Cu3Au-type Ag3Au; PET-OMAD-S (machine-learned potential); aggregate compressional wave velocity V_P: 3.705 km s⁻¹; polycrystalline transverse sound velocity: 1.790 km s⁻¹; Debye temperature from elastic wave velocities: 234.6 K
trigonal Si2GeSn (P3m1); PW91; volume per atom: 25.1 Å3/atom
zirconium(IV) sulfide, 2D form; DFT (PBE); VBM depth below vacuum: 6.45 eV
hexagonal NiPd (P-6m2), (10-10)-plane biaxial strain: +2.25%; DFT (PBEsol); magnetization M: 0.53 μB per atom
α-tin(II) pyrophosphate; MACE-MPA-0 (machine-learned potential); volume per atom: 16.5 Å3/atom [lab value: Sn2P2O7 (P-1): volume = 15.19 Å³/atom (293 K, diffraction)]
cubic Cu2Cr6CN (Fm-3m), (111)-plane biaxial strain: +2.4%; DFT (r2SCAN); volume per atom: 11.0 Å3/atom
B2 CdCa (Pm-3m); DFT (PBE); ρ: 4.491 g/cm3; nearest-neighbor distance averaged over all atoms: 3.321 angstrom; lattice parameter along the a axis: 3.835 angstrom; ⟨d_NN⟩ (Ca site, 8-fold coordination): 3.321 angstrom [lab value: a = 3.83 Å (bcc)]
monoclinic HfAl6SrO12 (C2), (001)-plane biaxial strain: -0.75%; DFT (PBE); lattice parameter along the a axis: 10.29 angstrom; lattice parameter b: 9.064 angstrom; c-axis lattice parameter: 5.908 angstrom; ρ: 4.100 g/cm3; nearest-neighbor distance averaged over all atoms: 1.810 angstrom; shortest O nearest-neighbour distance: 1.703 angstrom